Calculated properties

DD-RSH-CAM+SOC run on θ-Al2O3 (C2/m, no. 12) finished: calculated band gap = 8.85 eV; vs measured: band gap 7.4 eV (θ)
HSE06 run on TaTe2 (R3m, no. 160) finished: calculated band gap = 0.00 eV; vs measured: TaTe2 (C2/m): band gap 0 eV (metallic, no gap)
PET-OMat-S (machine-learned potential) run on AgMg2GaTe4 (I-42m, no. 121) finished: elastic stiffness coefficient c44 = 19.37 GPa, Poisson's ratio (Hill) = 0.325, aggregate compressional wave velocity V_P = 3.476 km s⁻¹, aggregate shear-wave velocity V_S = 1.771 km s⁻¹, Θ_D (elastic) = 184.0 K
AM05 run on Sr4SiGeO8 (F222, no. 22) finished: average volume per atom = 15.6 Å^3/atom
optPBE-vdW run on In3GaAl2N6 (P3m1), +2.4% biaxial strain in the (0001) plane, other dimensions held finished: strain energy per atom = 15.17 meV per atom, mean biaxial stress (tension positive) = 7.258 GPa
HSE06 run on AuAg (P-3m1) (remark: doubtful: it includes the strain energy of another functional's geometry) finished: formation enthalpy = -0.02 eV/atom; vs measured: Ag0.5Au0.5 (alloy, Fm-3m): formation enthalpy -0.95 kcal/mol, or -0.0412 eV/atom (solid solution)
PET-OMat-S (machine-learned potential) run on IrPdSi2 (Pmn21, no. 31) (remark: without LO-TO splitting) finished: highest optical phonon frequency at Γ = 415 cm-1
PBEsol run on Be2SeTe (I-42d), +0.75% biaxial strain in the (100) plane finished: static k value = 8.4
HSE03+SOC run on ScPdCuZn (F-43m, no. 216) finished: density of states within about 0.2 eV of the Fermi energy = 0.458 states/eV per atom, average electron speed at the Fermi level = 7.109 10⁵ m/s
PET-MAD-S 1.6+D3(BJ) (machine-learned potential) run on SbInF6 (R-3, no. 148) finished: Voigt–Reuss–Hill shear modulus = 17.14 GPa, polycrystalline Young's modulus (Hill) = 40.75 GPa, elastic stiffness coefficient c11 = 35.97 GPa, elastic stiffness coefficient c12 = 1.73 GPa, elastic stiffness coefficient c13 = 22.50 GPa, elastic stiffness coefficient c33 = 61.16 GPa
HSE06 run on Sr3CaSe8 (P2, no. 3) (remark: without LO-TO splitting) finished: highest optical phonon frequency at Γ = 263 cm-1
PBEsol run on Ca2Cu2SiGe (P-6m2, no. 187) finished: formation enthalpy = -0.42 eV/atom
HSEsol+SOC run on SnSi5N8 (Pm, no. 6) finished: average volume per atom = 11.1 Å^3/atom
Stillinger-Weber (force field) run on Cd2ZnTe3 (P3m1, no. 156), (0001) biaxial strain, ε = -0.5% finished: lowest zone-center optical phonon frequency (negative if imaginary) = 43.39 cm-1
PET-OMAD-S (machine-learned potential) run on MgYPdRh (F-43m, no. 216) finished: average volume per atom = 17.6 Å^3/atom
MS-B86bl run on Nb2O5 (C2/m, no. 12) (remark: doubtful: it relaxed to a cell whose proportions differ from the given one's by over 8%) finished: average volume per atom = 18.3 Å^3/atom; vs measured: volume 14.64 Å³/atom (diffraction)